First-principles data

barium indium oxide (Ba$_{2}$In$_{2}$O$_{5}$) (No. 55)
functional: hybrid DFT (HSE06)
calculated least direct gap: 2.63 eV
observed: Ba2In2O5 (Ima2): optical gap = 2.94 eV (at an unstated temperature, by diffuse reflectance spectroscopy, on a polycrystal)

Mg$_{2}$InGaI$_{6}$ (No. 11)
functional: hybrid DFT (HSE06)
calculated least direct gap: 3.20 eV
calculated band gap with spin-orbit coupling: 2.69 eV

chalcopyrite MgSnSb$_{2}$
functional: HSE06+D3
calculated least direct gap: 1.25 eV
density: 4.88 g/cm³
energy above competing phases: 83 meV/atom

Y2O2Te (I4/mmm)
functional: hybrid DFT (HSE06)
calculated least direct gap: 3.06 eV
calculated band gap with spin-orbit coupling: 1.65 eV